First-principles data

Q: What does SevenNet-l3i5+D3(BJ) (machine-learned potential) give for IrSF [P3m1]?
A: The volume is 16.1 Å³/atom.

Task: estimate the r²SCAN+rVV10 result for PtPbSeTe [Pmn21].
Answer: volume 25.4 Å³/atom

When unstrained CuCNS (Pbca) is measured, the volume is 16.53 Å³/atom (diffraction).
Q: What does optPBE-vdW give for CuCNS [P6₃mc] (-0.5% (101̄0) biaxial strain)?
A: The volume is 17.7 Å³/atom.

Q: What does MS1 give for Cu₄LiNb [F4̄3m]?
A: The volume is 12.9 Å³/atom.

Task: estimate the MACE-MPA-0 (machine-learned potential) result for Cr3Si-type PtTa₃.
Answer: volume 17.1 Å³/atom

Q: What does r2SCAN give for SrBaNaO₆I [F4̄3m]?
A: The volume is 13.9 Å³/atom.

Q: What does r2SCAN give for Si₃C [Imm2] (-3% (001) biaxial strain)?
A: The volume is 14.3 Å³/atom.

Task: estimate the PET-OMat-S (machine-learned potential) result for SnLi₂MgSSe₃ [Cm].
Answer: volume 25.2 Å³/atom